Simulation summary

When BaSr3Ni4Si4 [I4mm] (at 2 GPa) is calculated with HSEsol+SOC, the computed energy band gap is 0.0 eV.
When BaLaAgS3 [Cmcm] (+3% uniaxial strain along [001], other dimensions held) is calculated with HSE06, the computed energy band gap is 2.7 eV.
When SnSi3O8 [Cmmm] is calculated with PBEsol0, the computed energy band gap is 6.2 eV.
When ScPd2Zn2 [P-3m1] is calculated with LDA, the computed energy band gap is 0.0 eV.
When RbPBr6 [C2/m] is calculated with r2SCAN+D3(BJ), the computed energy band gap is 0.8 eV.
When Na2InGaSe4 [I-4] (at 1 GPa) is calculated with r2SCAN-L, the computed energy band gap is 2.0 eV.
Measurements on TaSe2 (P63/mmc) find a band gap of 0 eV (a metal, no gap). When 1T-TaSe2 is calculated with r2SCAN, the computed energy band gap is 0.0 eV.
When Cs3Au2I [Immm] (-3% uniaxial strain along [001], other dimensions held) is calculated with MN12-SX, the computed energy band gap is 2.8 eV.